formula, space group, system, observed, theory, remark, result
NbP (niobium phosphide), Pnma, -, -, PET-OMat-S (machine-learned potential), -, formation energy from the elements -0.72 eV per atom
AgBGeS4, I-4, -, -, DSH, -, calculated bandgap energy 3.38 eV
C26H8Br2F14N2O4, P-1, at 1 GPa, -, rVV10, doubtful, direction-averaged hole mass m_h (harmonic mean) 4.709 m0
MgZnPb2P4O16, C2/m, on the lattice of MgZnSn2P4O16, -, DFT-r2SCAN, -, direction-averaged hole mass m_h (harmonic mean) 1.945 m0
Zr4RuAlC2, P-6m2, -, -, DFT-PBEsol, -, cell volume per atom 16.0 Å³ per atom
Cu2SnTe3, Cmc21, -1% biaxial strain in the (001) plane, -, DFT-r2SCAN, -, first-shell Te bond distance (max.) 2.878 Å; ε_⊥ (normal to the (001) plane) 0.565 %
FeNiSe (iron nickel selenide), P-3m1, -, -, HSE06+D3(BJ), -, total magnetic moment per atom 1.33 μB per atom
Ni-Cu-Al compound NiCu3Al4, Cmmm, -, -, DFT-PBEsol, -, mean density of states in a window of roughly ±0.2 eV centred on E_F 0.183 states/eV per atom
Fr3HI2, P-3m1, -, -, PET-MAD-S 1.6+D3(BJ) (machine-learned potential), -, K_0 8 GPa
Fe-Co-Pt-Ni compound Fe7Co5PtNi, P4mm, -, -, DFT-PBEsol, -, total magnetic moment per atom 2.04 μB per atom
Y2Ni4In3, P-3m1, -, -, HSEsol, -, calculated bandgap energy 0.00 eV
Ag2PdO2 (silver palladium oxide), Immm, -2% biaxial strain in the (010) plane, unstrained Ag2PdO2 (Immm): volume = 13.56 Å³/atom (diffraction), r2SCAN+rVV10, -, cell volume per atom 13.1 Å³ per atom
SiO2, P212121, "+2% biaxial strain in the (010) plane, other dimensions held", -, DFT-r2SCAN, -, direction-averaged hole mass m_h (harmonic mean) 1.763 m0
KIF, I4/mmm, -, -, DFT-r2SCAN, -, mass density 3.687 g/cm3; mean nearest-neighbor separation 2.584 Å; lattice parameter a 4.025 Å; unit-cell parameter c 20.58 Å; K-site bond length averaged over the 5 nearest neighbours 2.799 Å
SnCdSeTe, P63mc, -, -, GLLB-SC, -, direction-averaged hole mass m_h (harmonic mean) 0.312 m0
BiSbSe2Te, P3m1, -, -, rev-vdW-DF2, -, formation energy from the elements -0.28 eV per atom
Li3BiO4 (lithium bismuth oxide), I-43m, on the lattice of Li3NbO4, -, DFT-PBEsol, -, K_0 133 GPa
Fe6MnGe, P4/mmm, -, -, PET-OMat-S (machine-learned potential), -, cell volume per atom 11.5 Å³ per atom
BaZn2O3, Immm, -, -, DFT-r2SCAN, -, calculated E_g^dir 2.609 eV
ScGe2BiTe5, P3m1, -, -, rev-vdW-DF2, -, formation energy from the elements -0.43 eV per atom
RuAuP (ruthenium gold phosphide), F-43m, -, -, DFT (LDA), -, cell volume per atom 14.9 Å³ per atom
Ni-Cu-Sn compound Ni2CuSn, P4/mmm, -, -, DFT-HSE06, -, "C13 136.4 GPa; C33 213.2 GPa; C44 83.27 GPa; Poisson's ratio ν_H in the Hill approximation 0.325; longitudinal sound speed in the polycrystalline material 5.034 km s⁻¹; speed of sound (shear waves, polycrystal) 2.565 km s⁻¹"
C8H8I4, P21/c, +1% uniaxial strain along [010], -, rVV10, -, direction-averaged hole mass m_h (harmonic mean) 1.284 m0; strain energy E_s 0.065 meV atom⁻¹; tension-positive uniaxial stress 0.139 GPa
C6H6INO, P21, -, -, RS-DDH, -, calculated bandgap energy 5.79 eV
BaSrO2, P-6m2, +2% uniaxial strain along [11-20], -, DFT-PBEsol, -, total (electronic + ionic) dielectric constant 19.2
Al4B2N2As3P, P1, -, -, evGW0@r2SCAN, -, calculated E_g^dir 1.126 eV; median photon energy of the optical transitions 5.979 eV
Y3TiO6 (yttrium titanium oxide), R3, -, -, DFT-PBEsol, -, formation energy from the elements -3.38 eV per atom
Ag2InBr5 (silver indium bromide), Cmcm, -, -, DFT-PBEsol, -, formation energy from the elements -0.64 eV per atom
Ga2Al3N5 (gallium aluminum nitride), Imm2, -, -, DFT-PBEsol, -, cell volume per atom 10.8 Å³ per atom
CdP2 (cadmium phosphide), Pna21, +2% biaxial strain in the (100) plane, -, DFT-r2SCAN, -, m_e* 0.54 m0
VMoN2 (vanadium molybdenum nitride), Pmm2, -, -, PET-MAD-S 1.6 (machine-learned potential), -, minimum optical phonon frequency ω_min at the Γ point (imaginary modes negative) 204.3 1/cm
Zr4MnPdP2 (zirconium manganese palladium phosphide), Pm, -, -, DFT-r2SCAN, -, total magnetic moment per atom 0.29 μB per atom